As measured, WSe2 (2H, P63/mmc) has a smallest direct gap of 1.73 eV. WSe2 (P-6m2) was studied in MS-PBEl, where its calculated minimum vertical band gap equals 1.521 eV. As measured, FeNi (alloy, Fm-3m) has an ordered moment of 2.6 μB (for Fe, neutron diffuse scattering). L10 FeNi was studied in WC, where its D(E) averaged from about 0.2 eV below to about 0.2 eV above EF equals 0.638 states/eV per atom, its mean carrier speed at the Fermi energy equals 4.468 10⁵ m/s, its spin polarisation in the vicinity of the Fermi level equals -27.19 % and its largest on-site spin moment equals 2.550 μ_B. Within AM05, In3BN2P2 (P3m1) (at 1.5 GPa) is found to have a calculated bandgap energy of 0.00 eV. Sc2FeGa4Ge2 (I4/mmm) was studied in MACE-MPA-0 (machine-learned potential), where its min. optical phonon freq. at Γ (imag. as negative) equals 71.14 cm-1.